Calculated properties

Formula; Space group; System; Theory; Remark; Result; measured
NiAs-type niobium monosulfide; P63/mmc; -; LDA+SOC; -; "density of states N(E) averaged over approximately EF ± 0.2 eV 0.676 states/eV per atom; avg. Fermi velocity vF 5.051 10⁵ m/s"; -
Fe3Pd4Ni2Si3; P-3m1; -; GGA-PBE; -; "density ρ 8.407 g/cc; mean NN distance 2.438 Å; lattice constant a 4.181 Å; unit cell dimension c 10.37 Å; mean first-shell distance ⟨R⟩ for the Pd site 2.691 Å"; -
ordered Ge0.25Si0.75O2; P3; -; r²SCAN; -; directionally averaged hole effective mass (harmonic mean) 1.907 m_0; -
InTaO4; Cmmm; on the lattice of InVO4; r²SCAN; -; computed Eg (direct) 3.067 eV; -
palladium; I4/mmm; -; GGA-PBEsol; -; "density ρ 12.05 g/cc; mean NN distance 2.681 Å; lattice constant a 3.224 Å; unit cell dimension c 2.821 Å; closest interatomic contact involving palladium 2.681 Å"; Pd (Fm-3m): density 12 g/cm³ (near STP)
Sr2TiSnO6; P4/mmm; -; rigid-ion Morse (force field); -; volume 12.8 Å³ per atom; -
TlSe-type thallium indium ditelluride; -; -; LDA; doubtful: the gap is so narrow that the bands may be crossed or inverted; computed Eg (direct) 0.332 eV; -
GeSi2N4; P21/m; (001)-plane biaxial strain: +3%, cell clamped out of plane; GFN1-xTB (tight binding); -; me* 0.98 m_0; -
ordered Mg0.75Zn0.25Se; Cm; -; SevenNet-l3i5 (machine-learned potential); -; "Hill-averaged shear modulus GH 17.34 GPa; Young's modulus (Voigt–Reuss–Hill average) 46.30 GPa; Hill-averaged Poisson ratio 0.335; polycrystalline longitudinal elastic wave velocity vl 4.410 km/s; aggregate shear-wave velocity VS 2.197 km/s; Debye temperature from elastic constants 247.0 K"; -
GeSiO4; F-43m; -; MACE-MPA-0 (machine-learned potential); -; volume 19.2 Å³ per atom; -
AgInOS; P3m1; at 1 GPa; GGA-PBE; -; volume 19.9 Å³ per atom; -
manganese; Im-3m; -; SCAN; -; total magnetic moment per atom 0.90 Bohr magnetons per atom; -
ordered GeS0.25Se0.5Te0.25; Pm; Pm atomic arrangement with 22% mixed pairs; r²SCAN+rVV10; -; "lattice constant a 4.551 Å; b-axis length 3.852 Å; unit cell dimension c 11.04 Å; density ρ 5.217 g/cc; mean NN distance 2.524 Å"; -
Sn2CdS3; P-3m1; -; SevenNet-l3i5 (machine-learned potential); -; elastic tensor component C44 20.62 GPa; -
ordered InGa0.5Al0.5O3; R3; under an applied pressure of 4 GPa; PBE+D3; -; computed Eg (direct) 2.203 eV; -
cubic Laves phase NaAu2; -; under an applied pressure of 2.5 GPa; GGA-PBEsol; -; "lattice constant a 7.771 Å; density ρ 11.80 g/cc; mean NN distance 2.906 Å; shortest Au–neighbor distance in the first coordination shell 2.748 Å; longest Au bond length in the first coordination shell 2.748 Å; relative volume change -2.630 %"; NaAu2 (C15 (Cu2Mg type), Fd-3m) at ambient pressure: a = 7.79 Å
silicon carbide; P3m1; -; rev-vdW-DF2; -; volume 11.1 Å³ per atom; SiC (R3m): volume 10.36 Å³/atom (diffraction)
antimony; I41/amd; -; PET-OMAD-S (machine-learned potential); -; ω_max(Γ) of the simulation cell 95.59 1/cm; -
Co3Ge2; P-6m2; uniaxial strain ∥ [0001]: -0.75%; GGA-PBEsol; -; total magnetic moment per atom 0.38 Bohr magnetons per atom; -
alpha-germanium monosulfide; -; biaxially strained by +1.2% in the (100) plane; rev-vdW-DF2; -; volume 21.3 Å³ per atom; unstrained GeS (Pnma): volume 20.48 Å³/atom (diffraction)
Gd3Co3C; Fd-3m; -; PBE+U; -; volume 18.3 Å³ per atom; -
hexagonal close-packed ruthenium; -; biaxially strained by -3% in the (10-10) plane; PET-OMAD-S (machine-learned potential); -; "elastic strain energy 56.31 meV atom⁻¹; avg. in-plane stress (+ = tension) -23.45 GPa"; -
ordered Ga0.25Al0.75N; Pm; uniaxial strain ∥ [100]: +2.4%; HSE06@PBE; -; computed Eg (direct) 4.689 eV; Ga0.25Al0.75N (alloy, wurtzite, P63mc): band gap 5.25 eV (film, 300 K, deep-UV photoluminescence)
ordered GeS1.25Se0.75; P3m1; under +1.2% shear between [1-100] and [0001]; PBE+D3(BJ); -; "mean NN distance 2.467 Å; shortest Se–neighbor distance in the first coordination shell 2.528 Å; longest Se bond length in the first coordination shell 2.541 Å"; -
hafnium silicate; I-4m2; biaxially strained by -1.5% in the (001) plane; GW (G0W0 from PBE); -; computed Eg (direct) 6.156 eV; -
IrNi2Cu; P4/mmm; -; optB88-vdW; -; "density of states N(E) averaged over approximately EF ± 0.4 eV 1.471 states/eV per atom; spin polarization near the Fermi level -24.51 %; highest spin moment of any atom 0.500 Bohr magnetons"; -
Sc2AlIn3N6; C2/m; +1.12% shear strain between [100] and [010]; r²SCAN; -; computed Eg (direct) 2.843 eV; -
Y4CdAs4S; R3m; +2% uniaxial strain along [0001]; GGA-PBE; -; "directionally averaged hole effective mass (harmonic mean) 1.762 m_0; elastic strain energy 1.535 meV atom⁻¹; tension-positive uniaxial stress 0.809 GPa"; -
Cu2AlGaO4; Imm2; +0.5% biaxial strain in the (001) plane; GGA-PBEsol; doubtful; directionally averaged hole effective mass (harmonic mean) 5.716 m_0; -
CuSn8Sb; C222; -; GGA-PBEsol; -; volume 25.9 Å³ per atom; -
stannite copper manganese tin sulfide; -; uniaxial strain ∥ [100]: +0.75%; GGA-PBE; doubtful; tension-positive uniaxial stress 0.390 GPa; -
rutile tin dioxide; -; biaxially strained by +1% in the (110) plane; GGA-PBEsol; -; frequency of the lowest Γ-point optical mode (negative values denote imaginary frequencies) 114.8 1/cm; -